First-principles data

IrS2 (Pnma) by OFR2 -> lattice constant a 19.890 Å, lattice constant b 3.575 Å, lattice constant c 5.635 Å; vs observed: a = 19.791, b = 3.567, c = 5.624 Å (diffraction, on the paper's own axes)